r²SCAN + SOC predicts that Li3Sc3HfS8 in R-3m has a split-off energy Δso of 0.13 eV, a spin-orbit-induced spin splitting in the valence band of 0.00 meV, a spin-splitting parameter α of the valence band of 0.00 eV Å, a CB spin splitting of 0.00 meV and a spin-splitting coefficient α for conduction electrons of 0.00 eV Å.

DFT-r2SCAN predicts that tetragonal ZrTi2In5 in No. 139 has an In 5p orbital occupancy per atom of 2.2 and a mean energy of the filled indium 5p states measured from the Fermi level of -3.39 eV.

DFT-r2SCAN predicts that Sc4RhPd2 in Cmmm has a first-neighbor distance r(Sc–Pd) of 2.78 Å and a first-neighbor distance r(Sc–Rh) of 2.80 Å.

r²SCAN+rVV10 gives CuC3N2H4Cl3 in P-1 an atomic volume of 13 A^3/atom. In the lab, it shows a volume of 13.16 Å³/atom (293 K, diffraction).

DFT-r2SCAN gives PdCuSn2 in P-3m1 a CIELAB lightness L* of 89, an a* of -3, a CIELAB yellow-blue coordinate b* of 3 and a C* value in CIELAB color space of 4.

DFT-r2SCAN predicts that ScZrGa in P63/mmc has a Sc 3d projected DOS at the Fermi level (states/eV per Sc atom) of 0.48, a Zr 4d projected DOS at the Fermi level (states/eV per Zr atom) of 0.65, a Ga 4s projected DOS at the Fermi level (states/eV per Ga atom) of 0.007 and a Ga 4p projected DOS at the Fermi level (states/eV per Ga atom) of 0.18.

r²SCAN+U gives tavorite LiNi(SO4)F a logarithmic volume derivative of the magnetic moment of 0.00 and an inverse volume compressibility of 69.7 GPa.

r²SCAN+U+rVV10 gives tetragonal Cs2CuCdBr6 in No. 139 an enthalpy of formation of -1.3 eV/atom.